DFT results

With DFT (LDA), we obtain for niccolite (nickel arsenide) (-1.5% (101̄0) biaxial strain) a min. optical phonon freq. at Γ (imag. as negative) of 116.2 cm⁻¹. Calculations on URbF₆ (R3̄, #148) with LDA+U yield a V/N of 15.4 Å3/atom. With DFT-PBEsol, we obtain for CuInSeS (Cc) (P1 order with 67% unlike pairs) a relative energy E_rel (reference: Cc ordering) of -0.006 meV/atom. With rSCAN, we obtain for Ba3Ti2O7 (Imm2) a calculated band-gap energy of 2.48 eV. With optB88-vdW, we obtain for Nb₂PdS₆ (C2/m, #12) (external pressure of 2 GPa) an electronic DOS in a window of about ±0.2 eV centered on the Fermi energy of 0.170 states/eV per atom. Calculations on Au₂V (Cmcm, #63) ((001)-plane biaxial strain: -1.5%, cell clamped out of plane) with DFT-HSE06 yield a largest local magnetic moment (spin contribution) of 2.339 μ_B. Calculations on PdCsO₆Br (P312, #149) with DFT-r2SCAN yield a C33 of 68.05 GPa, a C44 of 12.02 GPa, a ν_H of 0.312, a longitudinal sound velocity v_l (polycrystalline) of 4.483 km s⁻¹, a speed of sound (shear waves, polycrystal) of 2.344 km s⁻¹ and a θ_D from elastic constants of 306.6 K. Calculations on Ni5Sn2 (P4/mmm) (on the lattice of Pt5Sn2) with DFT-HSE06 yield an electronic DOS in a window of about ±0.2 eV centered on the Fermi energy of 0.298 states/eV per atom, a Hill-averaged shear modulus G_H of 24.27 GPa, an aggregate Young's modulus Y (VRH) of 57.78 GPa, a C11 of 53.92 GPa, a C12 of 13.94 GPa and a C13 of 21.56 GPa. With PBEsol+DMFT, we obtain for Cu2MnHfS4 (Fmm2) a long-time d-shell moment in the paramagnet (maximum over sites) of 4.670 μ_B and a largest instantaneous d-shell moment m_inst of 4.707 μ_B. Calculations on TlHBr₂ (I4/mcm, #140) (shear strain of +1.5% between the [110] and [001] directions) with TASK yield a calculated band-gap energy of 4.44 eV. With DFT (LDA), we obtain for ordered SnSi₀.₅Ge₂.₅C (Cm, #8) (+1% (001) biaxial strain) an electronic DOS in a window of about ±0.2 eV centered on the Fermi energy of 0.075 states/eV per atom. When unstrained Fe0.6Ni0.4 (alloy, Fm-3m) is measured, the saturation moment per atom is 1.673 μB (5 K, SQUID magnetometry). Calculations on Ni₂Fe₃ (P4/mmm, #123) (under uniaxial strain of +1.6% in the [100] direction, other dimensions fixed) with DFT-PBEsol yield a net spin moment of 1.72 μB per atom. With r²SCAN-L, we obtain for ordered CdS₀.₂₅Se₀.₅Te₀.₂₅ (I4̄2m, #121) a V/N of 29.8 Å3/atom. Calculations on Ni8Al (I4/mmm) with SCAN+rVV10 yield an electronic DOS in a window of about ±0.2 eV centered on the Fermi energy of 0.858 states/eV per atom, a degree of spin polarisation around E_F of -56.79 % and a largest local magnetic moment (spin contribution) of 0.561 μ_B. With mBEEF, we obtain for Ba2RuPbS6 (P4/mmm) (at 4 GPa) an electronic DOS in a window of about ±0.2 eV centered on the Fermi energy of 0.352 states/eV per atom and a largest local magnetic moment (spin contribution) of 1.972 μ_B. Calculations on Mg₃BeSe₂Te₂ (Pmm2, #25) with WC (remark: doubtful) yield a hole effective mass (harmonic mean over directions) of 0.642 m0.